HfO2 (P42/nmc), (100) surface, 8.9 Å film | DFT-LDA | ionization energy: 5.5 eV
CsO (cesium peroxide) (Immm), (010) surface plane, film 6.4 angstroms in thickness | r2SCAN meta-GGA | calculated band gap: 1.6 eV
BaSr, (010) film, about 13 Å thick ({110} on the underlying cubic axes) | DFT (PBEsol) | density of states within about 0.2 eV of the Fermi level: 1.188 states/eV per atom
SnPb3Ge2Si2 (Fmm2) | DFT-LDA | mean distance from Pb to its 4 nearest neighbours: 2.859 Å
half-Heusler HfNiSi, (110) surface plane, film 8.1 angstroms in thickness | PET-OMat-S (machine-learned potential) | surface energy: 2.2 J/m2
Cu4BrCl3 (P-43m) | HSEsol (remark: doubtful: it includes the strain energy of another functional's geometry) | energy of mixing from CuCl and CuBr in the F-43m structure: 3.361 meV/atom
cubic aluminum nitride (F-43m), (110) surface plane, film 9.3 angstroms in thickness | DFT-LDA | ionization energy: 6.0 eV; vs lab value: AlN (P63mc): ionisation energy = 9.5 eV (air-exposed epitaxial film, unchanged after sputter and anneal, synchrotron ARUPS)
tungsten molybdenum silicide (W2MoSi6) (Fmmm), neutral Si_W center, 27-atom supercell, elemental reference states | optB88-vdW (remark: doubtful: it includes the strain energy of another functional's geometry) | defect formation energy: 4.8 eV
2H-barium manganite (P63/mmc) | DFT (PBE) (remark: doubtful: it includes the strain energy of another functional's geometry) | energy of formation: -2.3 eV/atom
magnesium zinc chloride (MgZnCl4) (P2/m) | HSE06 hybrid DFT | calculated smallest direct gap: 5.977 eV
magnesium zinc oxide (MgZnO2) (P3m1), (11-20) surface plane, film 9.8 angstroms in thickness | PBE0@PBE | calculated smallest direct gap: 4.627 eV; vs lab value: MgZnO2 (alloy, P63mc): band gap = 4.5 eV (film)
MgSiO3 (magnesium metasilicate) (C2/m) | DFT (PBEsol) | energy of formation: -2.9 eV/atom; vs lab value: MgSiO3 (I): formation enthalpy = -1548.9 kJ/mol, or -3.2107 eV/atom (298.15 K, HF solution calorimetry)
monoclinic lithium zirconate, (010) surface plane, film 9.1 angstroms in thickness | HSE06@PBE | electron affinity: 1.8 eV
calcium beryllium arsenide (CaBe2As2) (P-3m1), (11-20) surface plane, film 11.4 angstroms in thickness | optB86b-vdW | electron affinity: 3.0 eV
SnSSe, atomically thin sheet | r2SCAN meta-GGA (remark: doubtful) | ionization energy: 6.7 eV
Pd2GeSi (Pmn21), (100) surface plane, film 6.9 angstroms in thickness | DFT (PBE) (remark: doubtful: it includes the strain energy of another functional's geometry) | surface energy: 1.2 J/m2